Simulation summary

crystal, symmetry, system, experiment, theory, remark, result
Ti2Cu12AlNi, Fmm2, -, -, DFT (r2SCAN), -, theoretical density 8.070 g/cc; average nearest-neighbour interatomic distance 2.510 Å; unit-cell edge length a 8.506 Å; b lattice parameter 10.25 Å; cell length c 8.909 Å; average distance between Al and its 12 nearest neighbours 2.584 Å
HfPtSi(0 1 0), Pnma, 7.8 Å film, -, PET-OMat-S (machine-learned potential), -, surface energy γ 2.13 J/m²
α-quartz GeO₂, -, -, "a = 4.97, c = 5.65 Å (low-quartz structure, hexagonal), density = 4.228 g/cm³ (α-quartz type, 298 K)", DFT (PBEsol), -, unit-cell edge length a 4.988 Å; cell length c 5.691 Å; theoretical density 4.251 g/cc
LuInTa₂O₈, P2, -, -, SevenNet-l3i5 (machine-learned potential), -, K0 155 GPa
CaCoNiAs₂, I4̄m2, -, -, DFT (PBEsol), -, net spin moment 0.17 Bohr magnetons per atom
Ta2TiC3, I4/mmm, "Mn substituting for Ti, 1 in 5", -, DFT (PBEsol), -, energy of substitution 3.15 eV
Au₂Ag(0001), P3̄m1, 14.1 Å film, -, PBEsol+D3(BJ), -, density of states within about 0.2 eV of the Fermi energy 0.276 states/eV per atom
tetragonal SrTiO3, I4/mcm, "(100) surface, 5.6 Å film", "bulk SrTiO3 (perovskite, I4/mcm): band gap = 3.26 eV (single crystal, 3 K, optical absorption)", DFT (r2SCAN), -, theoretical lowest direct bandgap 3.543 eV
Hf₂SSeTe₂, Pm, "isolated sheet, 1 layer", -, PBE+D3(BJ), -, work function Φ 4.69 eV
HfZrS4, P-3m1, "neutral S interstitial, 36-atom cell", -, PBE+D3(BJ), -, displacement d_max of the most displaced host atom 1.042 Å
ordered Al₀.₇₅In₀.₂₅, R3̄m, "neutral hydrogen interstitial, under -1.5% of biaxial strain in the (111) plane, 36-atom cell", -, DFT (PBE), -, density of states within about 0.4 eV of the Fermi energy 0.429 states/eV per atom
RbKH2, R-3m, "(11-20) surface, 8.3 Å film", -, DFT (PBE), -, electron affinity (EA) 0.96 eV
2H-GaP(101̄0), -, 10.0 Å film, GaP (F-43m): electron affinity = 3.8 eV, DFT (PBE), -, electron affinity (EA) 3.79 eV
ordered PbSe₀.₅Te₀.₅(1 1 0), P4mm, 9.5 Å film, -, HSE06@PBE, -, ionization potential 4.84 eV
Fe₃Rh₃SiGe₂, P6̄, -, -, DFT (PBEsol), -, enthalpy of formation -0.30 eV atom⁻¹
CaCH2O3Cl, C2/m, "neutral Ca vacancy, 32-atom cell", -, HSE06@PBE, -, theoretical maximum bandgap in the neighbourhood of the Fermi energy 5.427 eV; theoretical energy of the lowest unoccupied state relative to the highest occupied state 5.427 eV
AuCuAl₄(1 1 0), Cmme, 4.4 Å film, -, DFT (LDA), -, work function Φ 4.69 eV
Ba3In2O6, I4/mmm, "(101) surface, 4.1 Å film", -, vdW-DF2, doubtful: it includes the strain energy of another functional's geometry, surface energy γ 0.71 J/m²
Mg3ZnO4, R-3m, "(11-20) surface, 4.5 Å film", -, DFT (PBE), -, electron affinity (EA) 3.71 eV
AlB2-type YB₂, -, "carbon-on-boron substitution, 25% C", -, DFT (PBE), -, density of states within about 0.4 eV of the Fermi energy 0.251 states/eV per atom
SiO₂(1 1 0), I4̄, 12.5 Å film, "SiO2 (amorphous): mean surface energy = 0.259 J/m² (296 K, surface enthalpy, dried precipitated silica gel, heat of solution calorimetry)", optB88-vdW, doubtful: it includes the strain energy of another functional's geometry, surface energy γ 1.74 J/m²
SnGeSe4, -, "neutral Ge vacancy in a sheet, 36-atom cell", -, DFT (PBE), doubtful, work function Φ 5.53 eV
Mg7Li, P-6m2, "Pb substituting for Mg (site 2 of 3), 1 in 21", -, DFT (PBEsol), doubtful, energy of substitution -0.41 eV
ordered InAs₀.₅Sb₀.₅, P3m1, "neutral antimony-on-arsenic antisite defect, 36-atom cell", -, DFT (PBE), -, mean radial displacement of the defect's first coordination shell (positive outward) 0.132 Å; displacement d_max of the most displaced host atom 0.143 Å
ordered Ag₂Se₀.₅Te₀.₅, Pc, -, -, DFT (r2SCAN), -, enthalpy of formation -0.10 eV atom⁻¹
NbWTe₃S, -, isolated sheet, -, DFT (PBE), doubtful, work function Φ 4.65 eV
MgCd₃Zn₄O₈, P3m1, -, -, DFT (PBEsol), -, unit-cell edge length a 6.726 Å; cell length c 5.470 Å
TaW3Si8, Cmmm, "(010) surface, 11.8 Å film", -, DFT (PBE), -, work function Φ 4.42 eV
CaBe2CS, P3m1, under +1.2% of biaxial strain in the (0001) plane (on the ordered crystal's own axes), -, hybrid DFT (HSE06), -, theoretical maximum bandgap in the neighbourhood of the Fermi energy 2.083 eV; theoretical energy of the lowest unoccupied state relative to the highest occupied state 2.083 eV
WSSe, -, "bismuth-on-selenium substitution in a sheet, 8.33% Bi", -, DFT (PBE), doubtful, work function Φ 4.76 eV
Ta₂NbP₃(101̄0), P6̄2m, 14.8 Å film, -, DFT (r2SCAN), -, work function Φ 4.26 eV
BeSiP₂, R3m, -, -, DFT (PBEsol), -, unit-cell edge length a 3.611 Å; cell length c 17.57 Å; theoretical density 2.486 g/cc; average nearest-neighbour interatomic distance 2.168 Å; average distance between P and its 4 nearest neighbours 2.216 Å